DFT results

scandium indium aluminum oxide (ScIn$_{2}$AlO$_{6}$) in Cm (+1% strain along [100], no Poisson relaxation) was studied in DFT (PBE) (remark: doubtful), where its harmonic average of the effective mass of holes over crystal directions equals 2.831 mₑ.

Within RPBE, manganese germanide (Mn$_{3}$Ge) in Pm$\bar{3}$n (+2% [001] uniaxial strain) is found to have a total magnetic moment per atom of 0.64 μB/atom. Experiment gives unstrained Mn3Ge (D0_22, I4/mmm) a saturation moment per atom of 0.23 μB (298 K, composition Mn3.4Ge).

PdPtTe$_{2}$Se$_{2}$ in Pm (+2.4% strain along [010], no Poisson relaxation) was studied in DFT (PBE), where its near-Fermi-level density of states (DOS, window half-width ≈ 0.2 eV) equals 0.407 states/eV per atom.

Within rev-vdW-DF2, barium zirconium hafnium oxide (Ba$_{2}$ZrHfO$_{6}$) in Fm$\bar{3}$m is found to have an effective mass of electrons of 0.47 mₑ.

Li$_{3}$SbTe$_{3}$S in R3m was studied in PBEsol+SOC, where its computed E$_{g}$ equals 0.29 eV.

zinc germanium nitride (ZnGeN$_{2}$) in P$\bar{6}$m2 was studied in LDA (VWN) (remark: doubtful), where its near-Fermi-level density of states (DOS, window half-width ≈ 0.2 eV) equals 0.328 states/eV per atom.

Within r2SCAN+D3(BJ), beta-gallium selenide in P6$_{3}$/mmc (P63/mmc symmetry prior to optimization) is found to have an atomic volume of 24.6 Å³/atom. Experiment gives GaSe (P63/mmc) a volume of 24.24 Å³/atom (diffraction).

Within TPSS, hafnium zirconium chromium nitride (Hf$_{2}$ZrCr$_{2}$N$_{5}$) in R3m (ε$_{biax}$ = +0.5% in the (0001) plane) is found to have a total magnetic moment per atom of 0.48 μB/atom.

SnZn4S5 in I-4m2 was studied in DFT (PBE), where its mass per unit volume equals 3.993 g cm⁻³, its nearest-neighbor distance averaged over all atoms equals 2.411 Å, its lattice parameter along the a axis equals 3.917 Å, its lattice constant c equals 29.30 Å and its ⟨d$_{NN}$⟩ (Sn site, 4-fold coordination) equals 2.795 Å.

Within revPBE, a 2D form of tungsten ditelluride (WTe$_{2}$) is found to have an E$_{vac}$ − E$_{CBM}$ of 3.58 eV.

Within LAK, lithium osmate (LiOsO$_{3}$) in R$\bar{3}$c (ε$_{biax}$ = -1.5% in the (0001) plane) is found to have a near-Fermi-level density of states (DOS, window half-width ≈ 0.2 eV) of 0.549 states/eV per atom, an energy relative to the unstrained structure of 4.740 meV/atom and a mean biaxial stress (tension positive) of -4.683 GPa.

Within DFT (PBEsol), SnSi$_{5}$Ge$_{5}$C in Pm (+2% strain along [100], no Poisson relaxation) is found to have a near-Fermi-level density of states (DOS, window half-width ≈ 0.4 eV) of 0.124 states/eV per atom, an energy relative to the unstrained structure of 3.406 meV/atom and a uniaxial normal stress (compression negative) of 2.673 GPa.

BaAl4 in I4/mmm (at 4 GPa) was studied in r2SCAN meta-GGA, where its atomic volume equals 22.1 Å³/atom.

Within HSE06 hybrid DFT, cesium lithium nickel fluoride (CsLiNiF$_{6}$) in F$\bar{4}$3m is found to have a computed E$_{g}$ of 4.01 eV.

Within PET-OMat-S (machine-learned potential), Ni$_{3}$Co$_{5}$SiGe$_{3}$ in P3m1 is found to have a single-crystal elastic constant C44 of 41.09 GPa, a ν (Hill average) of 0.409, a polycrystalline P-wave velocity of 4.912 km/s, a v$_{t}$ (polycrystal) of 1.929 km/s and a Debye temperature Θ$_{D}$ from the average sound velocity of 288.2 K.

Within TPSS, SnGeO$_{4}$ in Cmmm (+1% [100] uniaxial strain) is found to have a computed lowest direct band-gap energy E$_{dir}$ of 0.727 eV.